AuCaSe₃Y (P2₁/m)
functional: r2SCAN meta-GGA
average volume per atom: 24.7 Å³ per atom

In₅Te₈Zn (C2)
functional: r2SCAN+rVV10
average volume per atom: 34.9 Å³ per atom

Ba2Pd3CuSn4 (P-4m2)
functional: r2SCAN meta-GGA
average volume per atom: 24.3 Å³ per atom

Cs₃F₆Sb (R3)
functional: r2SCAN meta-GGA
average volume per atom: 23.5 Å³ per atom

As₃Si₃Ti₁₀ (P-62m)
functional: r2SCAN meta-GGA
average volume per atom: 15.5 Å³ per atom

F₆GaLiMn (P-31c)
functional: r2SCAN+U
average volume per atom: 11.1 Å³ per atom

C₁₁H₁₈INO (P-1)
functional: r2SCAN+rVV10
average volume per atom: 9.1 Å³ per atom

FeSeCl7 (P1)
functional: r2SCAN+U+rVV10
average volume per atom: 26.6 Å³ per atom
measured: volume 27.82 Å³/atom (diffraction)

Pd2Zn3Al (C2/c)
functional: r2SCAN meta-GGA
average volume per atom: 14.0 Å³ per atom

K3Ba2US6 (C2/m)
functional: r2SCAN+rVV10
average volume per atom: 29.9 Å³ per atom

Mg₅Pt₆Sn (Cmmm)
functional: r2SCAN meta-GGA
average volume per atom: 15.9 Å³ per atom

Cs7Au4At (Cm)
functional: r2SCAN meta-GGA
average volume per atom: 54.3 Å³ per atom

Ag₂Br₆CaHg (R3)
functional: r2SCAN+rVV10
average volume per atom: 28.4 Å³ per atom

C18H10S2 (P21/c)
functional: r2SCAN+rVV10
average volume per atom: 10.2 Å³ per atom
measured: volume 10.55 Å³/atom (120 K, diffraction)

AuPd₈Sb₂ (Cm)
functional: r2SCAN meta-GGA
average volume per atom: 16.8 Å³ per atom

Sr5Pt2Sn (I4/mcm)
functional: r2SCAN meta-GGA
average volume per atom: 32.7 Å³ per atom